DFT results

crystal & symmetry & case & functional & remark & result & observed \\
\hline
pyrite-type PdSe$_{2}$ & - & (0 0 1)-oriented surface, t$_{film}$ = 12.4 Å & optB86b-vdW & doubtful: it includes the strain energy of another functional's geometry & surface energy γ 0.54 J m-2 & - \\
6H-CdI$_{2}$ & P$\bar{3}$m1, #164 & isolated sheet, 4-layer & PBEsol & - & valence band maximum below the vacuum level 6.25 eV & - \\
intermetallic Fe$_{9}$Co$_{7}$ & Pm$\bar{3}$m, #221 & - & PBE & - & lattice parameter a 5.707 Å & - \\
ordered In$_{0.5}$Ga$_{0.5}$ & Pm$\bar{3}$m, #221 & (1 1 0)-oriented surface, t$_{film}$ = 15.0 Å & PBE & - & vacuum work function 4.01 eV & - \\
ordered InP$_{0.6}$As$_{0.4}$ & Cm, #8 & (0 1 0)-oriented surface, t$_{film}$ = 6.4 Å & PBE & - & surface energy γ 0.56 J m-2 & - \\
TeS$_{3}$ & Im$\bar{3}$m, #229 & - & MACE-MPA-0 (machine-learned potential) & - & atomic volume 20.8 Å3/atom & - \\
ZnSiN$_{2}$ & P3m1, #156 & - & r2SCAN+D3(BJ)-ATM & - & Hill shear modulus 102.8 GPa; Young's modulus (Voigt–Reuss–Hill average) 261.8 GPa; elastic stiffness c11 345.1 GPa; elastic stiffness c12 128.5 GPa; elastic stiffness c13 91.32 GPa; elastic stiffness c33 420.1 GPa & - \\
nickel gallium arsenide (Ni$_{2}$GaAs) & Pmc2$_{1}$, #26 & - & PBEsol & - & ΔE$_{f}$ -0.38 eV per atom & - \\
ordered PtS$_{0.5}$SeTe$_{0.5}$ & Pm, #6 & - & optB88-vdW & doubtful: it relaxed to a cell whose proportions differ from the given one's by over 8% & compression modulus 50 GPa & - \\
ordered Sn$_{0.5}$Ge$_{0.5}$Se$_{0.75}$Te$_{0.25}$ & Pm, #6 & isolated sheet, 2-layer & PBE0@PBE & - & calculated minimum direct band gap 1.325 eV & - \\
body-centered cubic Mo & - & - & PBEsol & - & lattice parameter a 3.132 Å; crystallographic density D$_{x}$ 10.38 g/cm^3; mean distance to the closest neighbouring atom 2.712 Å; avg. distance from Mo to its 8 NNs 2.712 Å & a = 3.146 Å (X-ray powder camera), density 10.2 g/cm³ (bc cubic, 293 K) \\
intermetallic AlCu & R$\bar{3}$m, #166 & (10$\bar{1}$0)-oriented surface, t$_{film}$ = 5.6 Å & PBE+rVV10L & doubtful: it includes the strain energy of another functional's geometry & surface energy γ 1.26 J m-2 & - \\
ordered GeS$_{0.5}$Se$_{0.5}$ & Pmc2$_{1}$, #26 & isolated sheet, 1L & optB88-vdW & - & CBM depth below vacuum 3.54 eV & - \\
intermetallic Co$_{2}$PtAl & I4/mmm, #139 & (1 0 0)-oriented surface, t$_{film}$ = 9.1 Å & PBEsol & - & mean distance to the closest neighbouring atom 2.502 Å; distance between the top and bottom atomic planes of the slab 7.303 Å; separation of the closest pair of atoms 2.439 Å & - \\
copper hafnium titanium antimonide (CuHfTiSb$_{3}$) & Pmm2, #25 & neutral antisite Hf on the Ti sublattice (HfTi), cell size N$_{atoms}$ = 24 & PBEsol & - & N(E) within ~0.4 eV of E$_{F}$ 0.598 states/eV per atom & - \\
Ti2GeO6 & C222 & - & PBEsol & doubtful & electron effective mass 1.58 mₑ & - \\